Simulation summary

formula; space group; system; theory; volume [Å³ per atom]; experiment
rutile MgF2; P4_2/mnm; -1.2% biaxial strain in the (001) plane; PBEsol; 10.7; unstrained MgF2 (P42/mnm): volume = 10.73 Å³/atom (diffraction)
TiSi2O6; C2/c; -; rigid-ion Morse (force field); 11.5; -
CrB-type VB; -; -; PET-OMAD-S (machine-learned potential); 8.9; volume = 9.43 Å³/atom (diffraction)
Zn2MgS3; P3m1; -; TPSS; 20.9; -
Mn2AsBr; P3m1; at 2 GPa; rVV10; 21.8; -
Ni3PdGeSi3; Pm; +2% biaxial strain in the (100) plane; PBEsol; 13.1; -
Cd7Li; P-6m2; -; PBEsol; 20.1; -
In4Au; Ccce; +0.75% biaxial strain in the (001) plane; PBE; 26.2; -
Sn2Hf2S7Se; Cm; -2% biaxial strain in the (001) plane; SevenNet-0 (machine-learned potential); 23.5; -
NbErO4; I-4m2; -; SevenNet-0 (machine-learned potential); 15.0; -
TiZr2HfO8; Cmm2; -; PET-OMat-S (machine-learned potential); 12.4; -
WTa4N4Cl4; P3m1; at 2 GPa; rev-vdW-DF2; 16.5; -
Pb3SnS4; P4/mmm; +1.6% biaxial strain in the (110) plane; LDA; 24.8; -
epsilon-Ti2N; P42/mnm; -; PBEsol; 12.0; volume = 12.37 Å³/atom (diffraction)
K2TaNbO6; P4/mmm; -; PBEsol; 12.7; -
Ni2LuB2C; I4/mmm; -; PET-OMAD-S (machine-learned potential); 10.3; -